First-principles data

- ordered ZnSe0.5Te0.5 [R3m, no. 160], +0.5% (0001) biaxial strain: DFT (PBEsol) relative change in the (0001) interplanar spacing -0.319 %
- SrTiO3 [P4mm, no. 99]: rigid-ion Morse (force field) (remark: doubtful) cell volume per atom 12 Å^3/atom; vs experiment: SrTiO3 (Pm-3m): volume 11.91 Å³/atom (diffraction)
- ordered Si0.5Ge0.5 [Pm, no. 6], +1.6% [010] uniaxial strain: GFN1-xTB (tight binding) cell volume per atom 23 Å^3/atom
- L10 NiPt [P4/mmm]: DFT (r2SCAN) bulk modulus B 234 GPa